## Ti4CSb2N in P-3m1
DFT-HSE06 results
density of electronic states g(E) within roughly 0.2 eV on either side of the Fermi level: 0.433 states/eV per atom

## Mg2Si in Fm-3m, #225, -2% biaxial strain in the (111) plane
PBEsol+D3(BJ) results
strain energy Es: 7.989 meV/atom
mean in-plane stress (negative in compression): -3.198 GPa

## FeSr2O2F2 in I4/mmm, #139, -3.6% uniaxial strain along [110], other dimensions held
DFT-r2SCAN results
remark: without LO-TO splitting
top zone-centre optical mode: 550 cm⁻¹

## InRu2Y3 in P4/mmm, #123, -2% biaxial strain in the (110) plane
DFT-HSE06 results
remark: without LO-TO splitting
top zone-centre optical mode: 228 cm⁻¹

## Mg3Rb2GeP4 in C222, #21
DFT-r2SCAN results
average volume per atom: 25.7 Å³/atom

## Mn6N in P-31m, #162, +1.6% biaxial strain in the (0001) plane, other dimensions held
DFT-r2SCAN results
density of electronic states g(E) within roughly 0.2 eV on either side of the Fermi level: 1.065 states/eV per atom
strain energy Es: 10.87 meV/atom
mean in-plane stress (negative in compression): 10.49 GPa

## Ni2Sr2SiGe5 in Amm2, #38
DFT (LDA) results
remark: doubtful: it includes the strain energy of another functional's geometry
formation energy from the elements: -0.54 eV per atom

## chalcopyrite InCuTe2
HISS results
theoretical smallest direct gap: 1.310 eV
lab value: band gap 1.06 eV

## CaBePH in P3m1
DFT-r2SCAN results
formation energy from the elements: -0.89 eV per atom

## V2Mo in Fd-3m, #227
PET-OMAD-S (machine-learned potential) results
bulk modulus B0: 213 GPa

## Lu4CS3 in I4/mmm, #139, on the lattice of Sc4CS3
DFT-HSE06 results
density of electronic states g(E) within roughly 0.2 eV on either side of the Fermi level: 0.199 states/eV per atom

## PtMgTe in F-43m, #216
DFT-HSE06 results
remark: doubtful: it includes the strain energy of another functional's geometry
formation energy from the elements: -0.82 eV per atom